Simulation summary

1. gallium monophosphide (001) (P42/mnm), 5.8-Å-thick slab: HSE06 mean distance to the nearest neighbour 2.335 Å, distance between the film's outermost nuclei 4.203 Å, shortest distance between two atoms 2.327 Å
2. LaOAt (P4/nmm), sheet, 2-layer: PET-MAD-S 1.6+D3(BJ) (machine-learned potential) cleavage energy 0.34 J/m²
3. ZrTi6Sb6 (10-11) (P6/mmm), 4.3-Å-thick slab: r²SCAN mean distance to the nearest neighbour 2.790 Å, distance between the film's outermost nuclei 4.069 Å, shortest distance between two atoms 2.767 Å
4. Cd7HgS8 (P3m1), neutral Cd vacancy (site 4 of 7), 48-atom cell: r²SCAN (remark: doubtful: the moment doesn't fit the electron count, so bands are partly filled on this k-mesh) calculated widest gap near the Fermi level 0.809 eV, calculated gap between filled and empty levels 0.000 eV
5. AuAg15In4 (P4/mmm), gallium incorporated on the indium sublattice (site 2 of 2), site fraction 1/8: r²SCAN (remark: doubtful: the cell, or its vacuum, may be too small for this result) mean distance from the doped site to its 12 nearest neighbours 2.915 Å
6. LaAg6Al2 (P4/mmm): vdW-DF3-opt1 density of states within about 0.4 eV of the Fermi level 0.440 states/eV per atom
7. Ta3W2 (I4/mmm), rhenium incorporated on the tungsten sublattice, site fraction 1/10: HSE06 substitution energy -1.19 eV
8. Nb3In (P4/mmm): HSE06 volume 18.7 Å³ per atom [measured: Nb3In (Pm-3n): volume 18.64 Å³/atom (diffraction)]
9. Pd8Zn2As (Immm): PBEsol volume 14.8 Å³ per atom
10. V4PdS8 (I-4m2), neutral O interstitial, 26-atom cell, from the pure elements: r²SCAN formation energy -2.42 eV
11. copper(II) metasilicate (Pmma), iron incorporated on the silicon sublattice, site fraction 1/6: r²SCAN+rVV10 (remark: not the ground state) net spin moment of the cell 10 μB, largest spin moment on one atom 3.802 μB
12. RhNiCu2 (11-20) (R-3m), 6.4-Å-thick slab: HSE06 (remark: doubtful) work function 4.37 eV